MACE-MPA-0 (machine-learned potential) predicts that inverse Heusler CoFe2Ge ((110) biaxial strain, ε = -1%) has a mean atomic volume of 11.7 Å³ per atom.
MACE-MPA-0 (machine-learned potential) predicts that Ag10TiHf (space group I4/mmm) has a mean atomic volume of 18.2 Å³ per atom.
r²SCAN predicts that rock salt potassium bromide (uniaxial [111] strain of -3%) has a mean atomic volume of 35.4 Å³ per atom. When unstrained KBr (Fm-3m) is measured, the volume is 35.69 Å³/atom (diffraction).
PBEsol gives NiPt2CoFe6 (space group P4mm) (at 2.5 GPa) a mean atomic volume of 11.9 Å³ per atom.